First-principles data

r²SCAN run on Mo1 Re2 Ta1 (space group Fm-3m) finished: ΔE_f = -0.18 eV/atom
GGA-PBE run on Al1 Lu1 Mn1 Tc1 (space group F-43m) finished: ΔE_f = -0.04 eV/atom
r²SCAN run on CaMg4Pd (space group Pmma) finished: ΔE_f = -0.33 eV/atom
HSE06+D3 run on Br4 Cd1 Ge1 Sb2 (space group P3m1) finished: ΔE_f = -0.53 eV/atom
r²SCAN run on Cd2 O8 Pt3 (space group P63mc) finished: ΔE_f = -0.83 eV/atom
r²SCAN run on CsRbAu2H4 (space group R-3m) finished: ΔE_f = -0.28 eV/atom
r²SCAN run on Ga2 La1 (space group P6/mmm) finished: ΔE_f = -0.81 eV/atom; vs measured: formation enthalpy = -207.6 kJ/mol (298 K, direct synthesis calorimetry)
r²SCAN+rVV10 run on S1 Sb2 Tl2 (space group P31m) finished: ΔE_f = -0.22 eV/atom
r²SCAN+rVV10 run on monoclinic lithium hexachloroindate finished: ΔE_f = -1.84 eV/atom
r²SCAN+D4 run on Al1 Cl3 O2 S1 (space group P-1) finished: ΔE_f = -1.56 eV/atom
r²SCAN+U run on Na2 O8 P2 V1 (space group P4bm) finished: ΔE_f = -2.48 eV/atom
r²SCAN run on MgIn(CN2)N (space group R3m) finished: ΔE_f = -0.40 eV/atom
HSE run on CaC2O2N2 (calcium cyanate) (space group R3c) finished: ΔE_f = -1.28 eV/atom
r²SCAN+rVV10 run on Cu1 Se5 Ta1 Zr1 (space group Cmc21) finished: ΔE_f = -0.99 eV/atom
r²SCAN+rVV10 run on KBr3 (space group Pa-3) finished: ΔE_f = -1.02 eV/atom
r²SCAN run on As1 F12 Na2 Sb1 (space group P312) finished: ΔE_f = -2.65 eV/atom